Task: estimate the DFT (r2SCAN) result for Cd2Se3Zn (space group P3m1, No. 156) (remark: without LO-TO splitting).
Answer: highest Γ-point phonon frequency 219 cm⁻¹

Task: estimate the hybrid DFT (HSE06) result for Rb5KSOTe (space group P4mm).
Answer: calculated bandgap 1.7 eV

Q: What does DFT (r2SCAN) give for InGa4P4Sb (space group R3m) (on the lattice of InGa4As4Sb)?
A: The mean density of states in a window of roughly ±0.2 eV centred on E_F is 0.077 states/eV per atom.

Task: estimate the rev-vdW-DF2 result for Br2IIn (space group C2/m, No. 12).
Answer: volume per atom 36 Å³/atom

Task: estimate the DFT (r2SCAN) result for Co2SbAsS2 (space group P21) (+3% uniaxial strain along [001]).
Answer: frequency of the lowest Γ-point optical mode (negative values denote imaginary frequencies) 126.4 cm⁻¹

Task: estimate the DFT-PBEsol result for B2O5SrZn (space group C2, No. 5).
Answer: average electron effective mass 0.49 m0

Task: estimate the DFT (r2SCAN) result for CrCo2Ga (space group I4/mmm).
Answer: net spin moment 0.8 μB per atom
As measured, CrCo2Ga (Fm-3m) has a saturation moment per atom of 0.7525 μB.

Q: What does revTPSS give for Al2As5B2Ga (space group R3m, No. 160) (remark: doubtful: it includes the strain energy of another functional's geometry)?
A: The formation enthalpy is 0.0 eV atom⁻¹.

Task: estimate the DFT (r2SCAN) result for Ga2Se4Zn (space group P-42m, No. 111).
Answer: mass density 5.147 g/cm3, mean NN distance 2.433 Å, lattice constant a 5.463 Å, c 5.629 Å and average distance from the Ga site to its 4 nearest neighbors 2.429 Å
In the lab, Ga2Se4Zn (I-4) shows a density of 5.1 g/cm³.

Q: What does DFT-PBEsol give for pyrite-type N2Sn (remark: without LO-TO splitting)?
A: The highest Γ-point phonon frequency is 899 cm⁻¹.

Q: What does hybrid DFT (HSE06) give for Li4HfPtO6 (space group C2)?
A: The mixing enthalpy with respect to C2/m Li2PtO3 and C2/m Li2HfO3 is 1.527 meV/atom.

Q: What does DFT (r2SCAN) give for LaSc5O9 (space group Cm)?
A: The frequency of the highest optical mode at Γ in the computed cell is 674.8 cm⁻¹.

Task: estimate the hybrid DFT (HSE06) result for Sc2NbZn (space group P4/mmm) (-1.2% biaxial strain in the (100) plane).
Answer: mean density of states in a window of roughly ±0.2 eV centred on E_F 0.588 states/eV per atom, average Fermi velocity 4.023 10⁵ m/s, elastic strain energy 2.538 meV/atom and direction-averaged in-plane stress σ_ip (positive for tension) -1.776 GPa

Task: estimate the DFT-PBEsol result for Al2C4Ti3W3 (space group P-3m1, No. 164).
Answer: frequency of the lowest Γ-point optical mode (negative values denote imaginary frequencies) 64.52 cm⁻¹

Task: estimate the hybrid DFT (HSE06) result for CO3Sr (space group R3m, No. 160) ((11-20) plane strained biaxially by -0.75%).
Answer: c 8.553 Å, mass density 3.773 g/cm3, mean NN distance 1.534 Å, smallest first-neighbour distance of strontium 2.540 Å, distance from Sr to its farthest first-shell neighbor 2.749 Å and lattice strain Δd/d_0 of the (11-20) planes 0.411 %
In the lab, unstrained CO3Sr (orthorhombic, Pnma) shows a density of 3.785 g/cm³.

Task: estimate the DFT-PBEsol result for CaMg2Sb2 (space group P-3m1) (at 4 GPa).
Answer: dilatation ΔV/V -7.689 %

Task: estimate the HSE12s result for Zr2ZnN (space group C2/m).
Answer: volume per atom 16 Å³/atom

Q: What does DFT-PBEsol give for BeCd2Te3 (space group Cc, No. 9)?
A: The mass density is 5.797 g/cm3, the mean NN distance is 2.557 Å, the lattice constant a is 7.538 Å, the b is 13.20 Å, the c is 7.490 Å and the lattice angle β of the conventional cell is 108.6 °.

Q: What does DFT (r2SCAN) give for NbRh (space group P4/mmm, No. 123) ((100) plane strained biaxially by +1.6%)?
A: The frequency of the lowest Γ-point optical mode (negative values denote imaginary frequencies) is 144.8 cm⁻¹.

Task: estimate the DFT-PBEsol result for BaPdO3 (space group P63mc) (+2.4% uniaxial strain along [11-20]).
Answer: volume per atom 15 Å³/atom

Q: What does DFT (r2SCAN) give for ordered CdS0.2Te0.4Se0.4 (space group P1, No. 1)?
A: The volume per atom is 30 Å³/atom.

Q: What does GAM give for AuCs5O2Te (space group P4/mmm, No. 123) (remark: without LO-TO splitting)?
A: The highest Γ-point phonon frequency is 494 cm⁻¹.

Task: estimate the DFT (LDA) result for P2SrTl2 (space group P63/mmc, No. 194).
Answer: calculated bandgap 0.0 eV

Q: What does DFT (r2SCAN) give for AlCuGa (space group P4/nmm, No. 129)?
A: The volume per atom is 16 Å³/atom.